First-principles data

In3GaP3As (Pm), -2.25% biaxial strain in the (001) plane, other dimensions held by HSE06 hybrid DFT (remark: without LO-TO splitting) → highest Γ-point phonon frequency 371 cm⁻¹
MgScInZn (Pmmm) by PET-OMat-S (machine-learned potential) (remark: without LO-TO splitting) → highest Γ-point phonon frequency 257 cm⁻¹
ordered Sc0.6Al0.4N (#166), (0001) plane strained biaxially by +3%, remaining dimensions unchanged by GGA-PBEsol (remark: without LO-TO splitting) → highest Γ-point phonon frequency 685 cm⁻¹
Cu1 Ga2 Ta1 (#123) by PET-OMAD-S (machine-learned potential) (remark: without LO-TO splitting) → highest Γ-point phonon frequency 226 cm⁻¹
Ca1 O6 Sc2 Zr1 (#146), sheared by +1.2% between the [11-20] and [0001] axes by GGA-PBEsol (remark: without LO-TO splitting) → highest Γ-point phonon frequency 651 cm⁻¹
NbRu2 (P-6m2) by PET-OMAD-S (machine-learned potential) (remark: without LO-TO splitting) → highest Γ-point phonon frequency 244 cm⁻¹
TiAlSi (P-62m) by GGA-PBEsol (remark: without LO-TO splitting) → highest Γ-point phonon frequency 433 cm⁻¹
Ca1 Cu4 Mg2 (#139) by PET-OMAD-S (machine-learned potential) (remark: without LO-TO splitting) → highest Γ-point phonon frequency 407 cm⁻¹
Ir1 O4 Rb4 (#12) by GGA-PBEsol (remark: without LO-TO splitting) → highest Γ-point phonon frequency 695 cm⁻¹
Fr2AgGaF6 (Fm-3m), +0.75% biaxial strain in the (111) plane by HSE06 hybrid DFT (remark: without LO-TO splitting) → highest Γ-point phonon frequency 495 cm⁻¹
Be4 Cd1 S2 Se3 (#44), uniaxial [010] strain of -3% by GGA-PBEsol (remark: without LO-TO splitting) → highest Γ-point phonon frequency 613 cm⁻¹
L21 MnCu2Al by HSE06 hybrid DFT (remark: without LO-TO splitting) → highest Γ-point phonon frequency 259 cm⁻¹
Be1 Mg3 N2 O1 (#123) by GGA-PBEsol (remark: without LO-TO splitting) → highest Γ-point phonon frequency 1280 cm⁻¹
Ag1 Ca2 Cu1 La2 P4 (#8) by GGA-PBEsol (remark: without LO-TO splitting) → highest Γ-point phonon frequency 296 cm⁻¹
Al1 La2 Rh2 Si1 (#99), at the lattice parameters of La2Co2AlSi by HSE06 hybrid DFT (remark: without LO-TO splitting) → highest Γ-point phonon frequency 369 cm⁻¹
F1 Mn1 Te1 (#156), at the lattice parameters of MnSeF by r2SCAN+rVV10 (remark: without LO-TO splitting) → highest Γ-point phonon frequency 293 cm⁻¹
rhombohedral La2MnNiO6 (R-3) by PET-OMat-S (machine-learned potential) (remark: without LO-TO splitting) → highest Γ-point phonon frequency 620 cm⁻¹
Ag3 Li1 Se4 Ti1 (#215) by SevenNet-l3i5+D3(BJ) (machine-learned potential) (remark: without LO-TO splitting) → highest Γ-point phonon frequency 264 cm⁻¹
Ba5 O15 Ta4 (#164), uniaxial [1-100] strain of +0.8% by r2SCAN meta-GGA (remark: without LO-TO splitting) → highest Γ-point phonon frequency 861 cm⁻¹
NbAs (I41md), +5.4% shear strain between [100] and [001] by PET-MAD-S 1.6 (machine-learned potential) (remark: without LO-TO splitting) → highest Γ-point phonon frequency 279 cm⁻¹ [lab value: NbAs (I41md): highest zone-centre phonon = 268 cm⁻¹ (at room temperature, by Raman spectroscopy, on a single crystal)]
Cu7Si (Fm-3m) by GGA-PBEsol (remark: without LO-TO splitting) → highest Γ-point phonon frequency 288 cm⁻¹
B1 Nb1 O4 (#216) by GGA-PBEsol (remark: without LO-TO splitting) → highest Γ-point phonon frequency 1119 cm⁻¹
Hf1 Ta1 W4 (#65) by PET-OMAD-S (machine-learned potential) (remark: without LO-TO splitting) → highest Γ-point phonon frequency 201 cm⁻¹
C1 Ga1 Nb2 (#160) by PET-OMat-S (machine-learned potential) (remark: without LO-TO splitting) → highest Γ-point phonon frequency 626 cm⁻¹